Within r2SCAN+rVV10, CsDyZnTe₃ in Cmcm, No. 63 is found to have a ΔE_f of -1.31 eV/atom.
Ga₄BiSb₃ in I4̄2m, No. 121 was studied in r2SCAN, where its mass density equals 5.98 g/cc, its decomposition energy (negative if stable) equals 3 meV atom⁻¹, its energy of cohesion equals 2.84 eV/atom and its N(E_F) equals 0.00 per eV per atom.
Within Boltzmann equation in r2SCAN+U, K₂Ti₄O₉ in P2₁/m, No. 11 is found to have an off-diagonal share of the phonon thermal conductivity at 300 K in an r2SCAN+U BTE calculation of 18.00 %, a ratio of maximum to minimum directional lattice thermal conductivity at 300 K from the Boltzmann transport equation with r2SCAN+U of 4.42, a lattice thermal conductivity along the least conductive direction at 300 K (BTE, r2SCAN+U) of 1.19 W m-1 K-1, an average frequency-normalised phonon broadening at 300 K from r2SCAN+U Boltzmann transport calculations of 2.60 % and a mean phonon thermal conductivity κ_ph at 300 K calculated using r2SCAN with a Hubbard U correction of 3.10 W m-1 K-1.
Within G0W0 from r2SCAN, ZnSiAs₂ in I2₁2₁2₁, No. 24 (start: r²SCAN, carriers: holes) is found to have a single-shot GW effective mass of holes in the lightest direction of 0.36 m_e, a m_h* (G0W0, heaviest direction) of 0.48 m_e, an assured G0W0 hole DOS effective mass of 0.38 m_e, a p-type Fermi surface complexity factor N_v*K* from G0W0 of 0.9 and an assured N_v*K* for holes from single-shot GW of 0.9.
Bi2TeS2 in Pnma was studied in Meep, on r2SCAN with the gap of HSE06, where its wire-grid PER at 365 nm equals 55.2 dB and its wire-grid transmittance T at λ = 365 nm equals 59 %.
Within r2SCAN+rVV10, Zr₃SeS₅ in Pnma, No. 62 is found to have a volume of 23.4 Å^3/atom.
Within r2SCAN, CuGaAl in F4̄3m, No. 216 is found to have a second-largest principal plasma energy ħω_p as a fraction of the largest of 1, a solar absorptance of a flat surface of 28 %, a visible light transmittance of a film 10 nm thick of 32 %, a plasmonic FOM (−Re ε/Im ε) at 633 nm of 0.03, a reflectance (633 nm) of 41 % and a difference in reflectivity between polarization directions at a wavelength of 633 nm of 0 points.
Ta₄CoSi in P4/nbm, No. 125 was studied in r2SCAN, where its mass density equals 14.29 g/cc, its decomposition energy (negative if stable) equals -51 meV atom⁻¹, its energy of cohesion equals 7.32 eV/atom and its N(E_F) equals 0.70 per eV per atom.
Within Boltzmann equation in the hybrid HSE06, AlTaO₄ in I4₁md, No. 109 (temperature: 300, grain: 20) is found to have an orientationally averaged κ_ph at T = 300 K from the BTE with HSE06 force constants of 10.85 W m-1 K-1, a lowest principal lattice thermal conductivity (LTC) at 300 K from an HSE06 phonon BTE calculation of 10.37 W m-1 K-1, a κ_ph anisotropy ratio (max/min, 300 K, HSE06-BTE) of 1.07, an average phonon broadening relative to mode frequency at 300 K from the BTE with the HSE06 hybrid functional of 1.97 %, a coherence fraction κ_C/κ_L at 300 K (HSE06, BTE) of 4.29 % and an average lattice thermal conductivity at 300 K for a grain size of 20 nm (HSE06) of 4.3 W m-1 K-1. In experiments on AlTaO4 (C2/m), the thermal conductivity is 3.9 W/(m K) (polycrystal, 94.5% dense, 298 K, laser flash with DSC heat capacity).
Within r2SCAN+rVV10, TlCuSe₄ in Pna2₁, No. 33 is found to have a r2SCAN phonon thermal conductivity in the a direction at 300 K from Boltzmann transport theory of 0.25 W m-1 K-1, a κ_L along b at 300 K (r2SCAN, phonon BTE) of 0.21 W m-1 K-1, a c-axis lattice thermal conductivity at 300 K from the Boltzmann transport equation with r2SCAN of 0.50 W m-1 K-1, a Λ_50 at 300 K (phonon BTE, r2SCAN) of 3.5 nm, an isotopically pure average lattice thermal conductivity at 300 K (r2SCAN, BTE) of 0.32 W m-1 K-1 and a τ_4ph⁻¹/τ_tot⁻¹ for heat-carrying modes (r2SCAN-BTE, T = 300 K) of 14.0 %.
CoCrB₂O₆ in C2/c, No. 15 was studied in r2SCAN+U, where its volume equals 7.8 Å^3/atom.
Within r2SCAN, ScTi₂N₃ in Immm, No. 71 is found to have a volume of 10.0 Å^3/atom.
Within r2SCAN, Li₄Al₂Ti₅Nb₄O₂₅ in P1, No. 1 is found to have a static relative permittivity of 34.4.
Within Boltzmann equation in r2SCAN, ZnGa2SiAs4 in I-42m is found to have a relative coherence contribution to the lattice thermal conductivity at 300 K (BTE, r2SCAN) of 0.46 %, a lattice thermal conductivity anisotropy ratio κ_max/κ_min at 300 K (BTE, r2SCAN) of 1.03, a worst-direction phonon thermal conductivity k_ph at 300 K (Boltzmann transport, r2SCAN) of 24.34 W m-1 K-1, a ⟨Γ/ω⟩ (phonon BTE, r2SCAN, 300 K) of 0.45 % and an average lattice thermal conductivity at 300 K (r2SCAN) of 24.8 W m-1 K-1.
ZnGaGeN3 in C2221 was studied in HSE06, where its κ_ph at 300 K along the most thermally conductive direction, from the BTE at the HSE06 level equals 81.29 W m-1 K-1.
Sc₄N₃ in R3̄m, No. 166 was studied in PBEsol, where its resistivity of a square wire of width 8 nm at 300 K equals 29.1 μΩ·cm.
Fe₂PtO₅ in C2/c, No. 15 (double counting: following, bands: pbesol, kelvin: 600, wavelength: 633) was studied in PBEsol+DMFT at 600 K with no U on the anions, paramagnetic, at long wavelengths, where its long-wavelength index of refraction from dynamical mean-field theory equals 2.63.
Within HSE06, InGaTeSe in R3m, No. 160 is found to have a theoretical band gap of 1.21 eV.
Within PBEsol, with the gap widened to HSE06's, ZrBr₂ in P6₃/mmc, No. 194 (carriers: holes) is found to have an ion-clamped dielectric constant (E_g increased to the HSE06 value) of 9.1 and a static dielectric constant with the band gap corrected to the HSE06 value of 9.2.
K₅Cu₃O₄ in P2₁, No. 4 (temperature: 300) was studied in r2SCAN+U, where its κ_L along c at 300 K (r2SCAN+U, phonon BTE) equals 0.81 W m-1 K-1.
Ti6Si2B in P-62m was studied in r2SCAN, where its ΔE_f equals -0.69 eV/atom.
MgSi3C2N2 in Pmn21 was studied in DD-RSH-CAM, where its theoretical difference between the lowest direct and fundamental band gaps (E_dir − E_g) in DD-RSH-CAM equals 0.24 eV.
Within r2SCAN+U, Ba₂Cu₃O₅ in Cmmm, No. 65 is found to have a mass density of 6.04 g/cc and a decomposition energy (negative if stable) of 31 meV atom⁻¹.
Na₂TiF₆ in R3, No. 146 was studied in DD-r2SCANH, where its theoretical band gap equals 11.47 eV.